Within SCAN, L12 ZrRh3 [Pm-3m] is found to have an average volume per atom of 15.1 Å3/atom. In the lab, it shows a volume of 15.06 Å³/atom (diffraction).
VSCl [C2/m] was studied in TM, where its net spin moment equals 0.19 Bohr magnetons per atom.
Within HISS, SrCu3Zn2 [P6/mmm] (on the lattice of SrRh3Zn2) is found to have a mean density of states in a window of roughly ±0.2 eV centred on E_F of 0.281 states/eV per atom.
RbLi2F3 [Immm] was studied in SevenNet-l3i5 (machine-learned potential), where its B_0 equals 42 GPa.
Within BEEF-vdW, TlRbSe [F-43m] is found to have an electron effective mass of 0.62 m0.
LuZnGa5 [P4/mmm] was studied in r²SCAN+SOC, where its mean density of states in a window of roughly ±0.2 eV centred on E_F equals 0.287 states/eV per atom.
Mg3Zn2Se5 [I-4m2] was studied in DFT-PBEsol (remark: doubtful: two programs disagree under PBEsol), where its n_e − n_o equals -0.041.
Ta2Si [I4/mcm] (+2.4% biaxial strain in the (110) plane, other dimensions held) was studied in r²SCAN+rVV10, where its mean density of states in a window of roughly ±0.2 eV centred on E_F equals 0.517 states/eV per atom.
Within DFT-r2SCAN, ScZrN2 [P4/mmm] is found to have an average volume per atom of 11.7 Å3/atom.
Cs2AgBiCl6 double perovskite [Fm-3m] (-1.6% biaxial strain in the (001) plane) was studied in DFT-PBEsol, where its frequency of the lowest Γ-point optical mode (negative values denote imaginary frequencies) equals -33.43 cm^-1, its average ε_∞ equals 4.543, its orientationally averaged refractive index in the long-wavelength limit equals 2.131 and its n_e − n_o equals -0.054.
Li2HgGeS2Te2 [Fmm2] was studied in DFT-PBEsol, where its frequency of the lowest Γ-point optical mode (negative values denote imaginary frequencies) equals 21.97 cm^-1.
In3ScAl2Sb6 [Pmm2] was studied in DFT-r2SCAN, where its hole effective mass m_h* harmonically averaged over directions equals 0.267 m0, its G_VRH equals 19.06 GPa, its Hill-averaged Young's modulus equals 50.42 GPa, its Hill-averaged Poisson ratio equals 0.323 and its polycrystalline longitudinal sound velocity equals 3.864 km s⁻¹.